First-principles data

herzenbergite (tin monosulfide) / PBE / lattice constant a: 11.47 Å / lattice constant b: 4.026 Å / lattice constant c: 4.424 Å / density: 4.901 g/cm³ / mean distance to the nearest neighbour: 2.651 Å / shortest distance between two atoms: 2.651 Å [experiment: a = 11.4, b = 4.091, c = 4.21 Å (diffraction, on the paper's own axes), density = 5.08 g/cm³ (orthorhombic)]
SnTiSe4 (space group C2/m), 2D sheet, layer count 2 / LDA / work function: 5.96 eV
(100) GaMnNi2 surface (space group I4/mmm), film thickness 7.5 Å / PBE (remark: doubtful: it includes the strain energy of another functional's geometry) / surface energy: 1.75 J/m²
Al6NbTa (space group P4/mmm) / PBE / lattice constant a: 3.854 Å / lattice constant c: 8.600 Å